Computed values

Ca₂CrO₃I (P4/nmm, no. 129) by r²SCAN+rVV10 -> atomic volume 16.6 A^3/atom
Ge₅MgSe₄Te₂ (Pmm2, no. 25) by r2SCAN -> atomic volume 24.3 A^3/atom
C₁₂H₁₂Br₂Cl₂CuN₂ (P1̄, no. 2) by rVV10 -> atomic volume 11.9 A^3/atom; vs experiment: volume = 12.40 Å³/atom (111 K, diffraction)
cubic magnesium silicide, +0.8% [111] uniaxial strain by r2SCAN -> atomic volume 21.2 A^3/atom; vs experiment: unstrained Mg2Si (Fm-3m): volume = 21.22 Å³/atom (diffraction)
ScICl (P1), P1 order by rev-vdW-DF2 -> atomic volume 28.5 A^3/atom
SrLaAsSe (P2/m, no. 10) by HSE06 -> atomic volume 30.3 A^3/atom
Li5NBr2 (Immm) by r2SCAN -> atomic volume 17.0 A^3/atom
ordered SrCuCrTe₀.₅S₂.₅ (Pm, no. 6) by HSE06 -> atomic volume 20.7 A^3/atom
C₄H₄Cl₂HgN₂O (P2₁/c, no. 14), at p = 6 GPa by rVV10 -> atomic volume 10.9 A^3/atom; vs experiment: C4H4Cl2HgN2O (P21/c) at ambient pressure: volume = 13.60 Å³/atom (295 K, diffraction)
C4Br4S3 (P-1), +1.5% biaxial strain in the (010) plane by r²SCAN+D3(BJ)-ATM -> atomic volume 23.5 A^3/atom
Ru2Cu7Al3 (I-4m2), +1% biaxial strain in the (001) plane by r2SCAN -> atomic volume 12.5 A^3/atom
zinc-blende ZnS (F4̄3m, no. 216) by PET-OMat-S+D3(BJ) (machine-learned potential) -> atomic volume 19.5 A^3/atom; vs experiment: volume = 19.84 Å³/atom (diffraction)
MoNi₅ (P6̄2m, no. 189), at p = 20 GPa by EAM (force field) -> atomic volume 10.5 A^3/atom
carbon disulfide (Cmce, no. 64), at p = 3 GPa by r²SCAN+D3(BJ) -> atomic volume 20.7 A^3/atom
In₃Al₄P₄As₃ (R3m, no. 160), at p = 4.5 GPa by r2SCAN -> atomic volume 22.4 A^3/atom
C₂P₂O₆Te₂ (C2/c, no. 15), at p = 6 GPa by r²SCAN+D3(BJ) -> atomic volume 11.8 A^3/atom
ZrTa₃Al₂ (Fmm2, no. 42) by r2SCAN -> atomic volume 17.9 A^3/atom
ordered Cd₀.₂Zn₀.₈Se₀.₆Te₀.₄ (Cm, no. 8) by r2SCAN -> atomic volume 26.1 A^3/atom
SnInO₄ (I4̄m2, no. 119) by MACE-MPA-0 (machine-learned potential) -> atomic volume 15.2 A^3/atom
Zr₂S₃ (C2/m, no. 12) by optPBE-vdW -> atomic volume 20.7 A^3/atom
ScTaZr6 (P-6m2) by BEEF-vdW -> atomic volume 22.7 A^3/atom
Fe7Pt (Cmmm), +1% biaxial strain in the (010) plane by PET-OMat-S (machine-learned potential) -> atomic volume 12.5 A^3/atom
Pb₄CdS₄Te (I4/m, no. 87), -0.5% [100] uniaxial strain by r2SCAN -> atomic volume 27.1 A^3/atom
Pd₃Sn (Fm3̄m, no. 225) by PBEsol -> atomic volume 15.8 A^3/atom; vs experiment: Pd3Sn (Pm-3m): volume = 15.71 Å³/atom (diffraction)